Formula  Space group  System  Theory  Remark  Result  experiment
Zr2NbCN2  Cm, No. 8  -  PET-MAD-S 1.6 (machine-learned potential)  -  volume 12.8 Å³ per atom  -
V4ON3  Pm-3m, No. 221  -  PBEsol+U  -  density of states within about 0.4 eV of the Fermi level 0.855 states/eV per atom; highest zone-centre vibration of the computed cell 558.3 cm⁻¹; energy of mixing from VO and VN in the Fm-3m structure -2.741 meV/atom  -
CdCr2Se4  I41/amd  Pb substituting for Cr, 1 in 8  mBJ  -  computed gap between filled and empty levels 0.027 eV  -
CdHgSTe  P3m1  neutral Hg vacancy, 36-atom cell, from the pure elements  DFT (PBE)  -  defect formation energy 1.70 eV  -
NbW3S2Se6  P3m1, No. 156  neutral selenium monovacancy (site 5 of 6), 36-atom supercell, elemental reference states  r2SCAN+D3(BJ)  -  defect formation energy 3.47 eV  -
Ta2O5  Cmmm  (010) surface, 13.0 Å film  HSE06@PBE  -  computed band gap 2.79 eV  bulk Ta2O5 (Amm2): band gap = 4.0 eV (powder, diffuse reflectance)
NbTi3C4  Pmmm, No. 47  -  AM05  -  density of states within about 0.4 eV of the Fermi level 0.245 states/eV per atom  -
B20 PtAl  -  -  DFT (PBE)  -  volume 14.9 Å³ per atom  -
YSc3InN5  I4mm, No. 107  (110) face, film thickness 9.2 Å  DFT (PBEsol)  -  electron affinity 2.88 eV  -
KCdSb  P4/nmm, No. 129  (100) face, film thickness 4.8 Å  DFT (PBEsol)  -  electron affinity 2.38 eV  -
Cd2PI  P3m1, No. 156  (11-20) face, film thickness 4.3 Å  DFT (PBEsol)  -  surface energy 0.21 J/m²  -
SnHfO3  R-3  sheet, 2 layers  r2SCAN+rVV10  -  electron affinity 2.52 eV  -
AlN  -  (11-20) film, about 11 Å thick, with In for the outermost Al  DFT (PBEsol)  -  computed band gap 1.29 eV  -
GeBi2Te4  R-3m, No. 166  two-dimensional (2D) nanosheet, 2 layers thick  hybrid DFT (HSE06)  -  electron affinity 4.16 eV  -
zinc blende TiC  -  carbon-site boron, on 1 of 16 sublattice sites  HSE03  -  computed widest gap near the Fermi level 0.400 eV; computed gap between filled and empty levels 0.000 eV  -
GeC7  P-43m, No. 215  -  PET-OMat-S (machine-learned potential)  -  energy of formation 0.69 eV per atom  -
chalcopyrite-type NaPN2  -  (110) face, film thickness 8.8 Å  DFT (PBEsol)  -  mean distance to the nearest neighbour 1.801 Å; distance between the film's outermost nuclei 8.072 Å; shortest distance between two atoms 1.530 Å  -
La2SbBi  R-3m  neutral Sb vacancy, 28-atom cell  DFT (PBEsol)  -  density of states within about 0.4 eV of the Fermi level 0.340 states/eV per atom  -
SnGe  R-3m  -  DFT-LDA  doubtful: it includes the strain energy of another functional's geometry  energy of formation 0.04 eV per atom  -
SnSi2Ge3  I-4m2, No. 119  neutral tin monovacancy, 30-atom supercell, elemental reference states  DFT (r2SCAN)  doubtful: it includes the strain energy of another functional's geometry  defect formation energy 1.83 eV  -
LaZnPO  Pmmn  neutral P vacancy, under +0.5% of biaxial strain in the (100) plane (on the ordered crystal's own axes), 32-atom cell  DFT (PBE)  -  mean outward shift of the defect site's first shell of neighbours -0.171 Å; largest shift of a host atom 0.261 Å  -
TaNO  C2/m  (110) surface, 11.1 Å film  DFT (PBEsol)  -  computed band gap 2.13 eV  bulk TaNO (C2/m): optical gap = 2.15 eV (roughly, at an unstated temperature)
Sn3Pb5S2Se2Te4  P1, No. 1  -  MACE-MPA-0 (machine-learned potential)  -  energy of formation -0.43 eV per atom  -
BaCaF2Cl2  P4mm, No. 99  -  PBEsol0  -  computed widest gap near the Fermi level 7.078 eV; computed gap between filled and empty levels 7.078 eV  -